DFT results

Compound; Symmetry; experiment; Functional; Refractive index at long wavelengths; Electronic permittivity; Refractive index at 589 nm; Birefringence at long wavelengths; Birefringence at 589 nm; Abbe number
ZnGeN2; #14; ZnGeN2 (alloy, P63mc): refractive index 2.35 (film, at 632.8 nm, rutile prism coupling); r²SCAN shifted to the HSE06 gap; 2.21; 4.90; 2.29; 0.026; 0.023; 20